- Sc2AlGaO6 (Cm), +2.4% biaxial strain in the (010) plane, other dimensions held: DFT-PBE energy relative to the unstrained cell 14.48 meV/atom, mean in-plane stress, positive in tension 8.526 GPa
- 4H-SiC, external pressure of 9 GPa: HSE06+D3(BJ) calculated band gap 3.19 eV [expt.: SiC (4H, P63mc) at ambient pressure: band gap 3.26 eV (below 5 K)]
- α-FeNaO2 (R-3m, #166): DFT-PBEsol (remark: not the ground state) mean Fermi velocity 1.053 10⁵ m/s, spin polarisation near the Fermi level 7.03 %, energy relative to the P41212 structure -27.72 meV/atom
- TaSiC2 (P3m1): DFT-PBE (remark: doubtful: it includes the strain energy of another functional's geometry) energy of formation -0.03 eV per atom
- Ru3Re (P63/mmc, #194), (10-10) in-plane biaxial strain of +1.5%: PET-OMAD-S (machine-learned potential) energy relative to the unstrained cell 11.68 meV/atom, mean in-plane stress, positive in tension 8.875 GPa
- Bi2Mg2Sr (P-3m1, #164), +2.4% [11-20] uniaxial strain, lateral dimensions fixed: PET-OMAD-S+D3(BJ) (machine-learned potential) energy relative to the unstrained cell 3.502 meV/atom, uniaxial stress, positive in tension 1.575 GPa
- BaO (P4/nmm, #129): r²SCAN+D3(BJ) (remark: doubtful) hole mass (harmonic mean over directions) 1.596 m_e
- ZrSiC2 (R3m): GW (G₀W₀@PBEsol) calculated smallest direct gap 1.426 eV
- ordered Ge0.25Si0.75 (R3m, #160), (0001) in-plane biaxial strain of +3%: DFT-PBE strain normal to the (0001) plane -1.083 %
- rutile-type MnF2: DFT-PBE net moment 0.00 μB per atom
- AgCa2O6I (Fm-3m, #225): MACE-MPA-0 (machine-learned potential) volume 14.0 Å³ per atom
- alpha-quartz-type CO2, external pressure of 2.5 GPa: DFT-PBEsol lowest optical phonon at the zone centre (negative if imaginary) 202.3 cm⁻¹, mean electronic relative permittivity 3.489
- 1T-VS2 (P-3m1), on the lattice of CrS2: r²SCAN+rVV10 net moment 0.34 μB per atom
- MoReS4 (P-3m1, #164): PBE+D3(BJ) density 6.651 g/cm³, mean distance to the nearest neighbour 2.396 Å, lattice constant a 3.150 Å, lattice constant c 23.85 Å, mean distance from the Re site to its 6 nearest neighbours 2.396 Å
- CoIrSi2 (P21, #4), (001) in-plane biaxial strain of +3.6%: hybrid DFT (HSE06) (remark: doubtful: the step to a band edge, which was taken from another method's bands, may not hold here) calculated band gap 0.33 eV
- Ga5AlP6 (P3m1): AM05 volume 20.5 Å³ per atom
- MnPtNi6 (Fm-3m), +2.25% uniaxial strain along [001]: DFT-PBE net moment 0.94 μB per atom
- Co2IrRu (C2/m, #12): DFT-PBEsol density of states within about 0.2 eV of the Fermi level 1.443 states/eV per atom, mean Fermi velocity 3.307 10⁵ m/s, spin polarisation near the Fermi level -7.96 %, largest spin moment on one atom 1.254 μB
- In6Se5S, atomically thin sheet: HSE06@PBE calculated band gap 2.16 eV
- MoTi3Si8 (Amm2, #38): SevenNet-0 (machine-learned potential) volume 14.2 Å³ per atom
- CuKO (I4/mmm, #139): LDA+U volume 18.2 Å³ per atom [expt.: volume 19.82 Å³/atom (diffraction)]
- NbMoTe4, sheet, +4% biaxial strain in its plane: DFT-PBEsol density of states within about 0.2 eV of the Fermi level 0.766 states/eV per atom, mean in-plane stress, positive in tension 2.756 N/m
- AlGa2InS6 (Cm, #8): DFT-PBEsol energy of formation -0.70 eV per atom
- SnSi6C7 (R3m, #160), (11-20) in-plane biaxial strain of +2%: DFT (LDA) calculated band gap 0.46 eV
- β-PtO2 (Pnnm, #58), (001) in-plane biaxial strain of +1.2%: DFT-PBE longest distance from Pt to its first shell of neighbours 2.046 Å, strain normal to the (001) plane -0.789 %
- hcp Ag, under uniaxial strain of -0.5% in the [0001] direction: EAM (force field) volume 17.2 Å³ per atom [expt.: unstrained Ag (P63/mmc): volume 17.81 Å³/atom (diffraction)]
- ordered Cd0.5Zn0.5Cl2, atomically thin sheet, biaxially strained in plane by +3%: DFT (LDA) ionization potential 8.19 eV
- MgZnGe2O6 (R3), -2.4% uniaxial strain along [11-20]: rigid-ion Morse (force field) volume 9.7 Å³ per atom
- GeSi4C (Imm2), -1% uniaxial strain along [001]: PET-OMat-S (machine-learned potential) volume 17.2 Å³ per atom
- Hf2SnSiO8 (I-4m2): DFT-PBEsol hole mass (harmonic mean over directions) 3.506 m_e
- cubic perovskite TiPbO3, input space group Pmmm, No. 47: DFT-PBEsol volume 12.0 Å³ per atom [expt.: TiPbO3 (P4mm): volume 12.66 Å³/atom (90 K, diffraction)]
- AlIn2P2Sb (I-4m2, #119), (001) in-plane biaxial strain of +1.5%: DFT (r2SCAN) energy relative to the unstrained cell 3.318 meV/atom, mean in-plane stress, positive in tension 1.323 GPa